Simulation summary

BeGa$_2$SiN$_4$ in I$\bar{4}$2m, on the lattice of BeAl2SiN4 | revM11 | calculated E$_g$ (direct) 10.60 eV
CsLiAu$_2$F$_8$ in Imm2 | r²SCAN | lowest zone-center optical phonon frequency (negative if imaginary) -211.3 cm⁻¹ | average electronic part of the relative permittivity 2.356 | polarization-averaged long-wavelength refractive index 1.535
K2Li2SnTe4 in Fmm2, +3.6% biaxial strain in the (001) plane | r2SCAN+D3(BJ)-ATM | average electronic part of the relative permittivity 5.481 | polarization-averaged long-wavelength refractive index 2.341
Al$_2$In$_2$PAsSb$_2$ in Cm | r2SCAN+SOC | heat of formation -0.33 eV atom⁻¹
ferroelectric LiNbO3 in R3c | r²SCAN | heat of formation -2.80 eV atom⁻¹ [measured: formation enthalpy -1342 kJ/mol, or -2.782 eV/atom (rhombohedral, powder, 298 K, oxide melt solution calorimetry with thermochemical cycle)]
K$_2$Li$_4$AsSb in Pmm2 | PBEsol+D3(BJ) | heat of formation -0.63 eV atom⁻¹
HfSiO$_4$ in I4$_1$/amd | HSE06+BSE | binding energy E$_{bind}$ of the lowest momentum-direct exciton 1.012 eV | excitation energy of the lowest-lying bright excitonic state 6.549 eV | refractive index n at 589 nm with electron-hole interaction 1.987
Y$_2$InSi in Amm2 | PET-OMAD-S (machine-learned potential) | volume 24.2 Å^3/atom
BaNiSn3 in I4mm, -2% biaxial strain in the (001) plane | PBEsol+DMFT | largest paramagnetic-state d-shell local moment at long times 0.044 μ_B | largest instantaneous d-shell magnetic moment 0.936 μ_B | effective mass enhancement 1.089
GeBi4Te7 in P-3m1, -3% biaxial strain in the (0001) plane | r2SCAN+rVV10 (remark: without LO-TO splitting) | highest-frequency Γ mode without LO–TO splitting 163 cm⁻¹
NiGaO3 in P63/mmc | r²SCAN | net spin moment 0.20 μ_B/atom
antiperovskite Co$_3$MgC | WC | net spin moment 0.17 μ_B/atom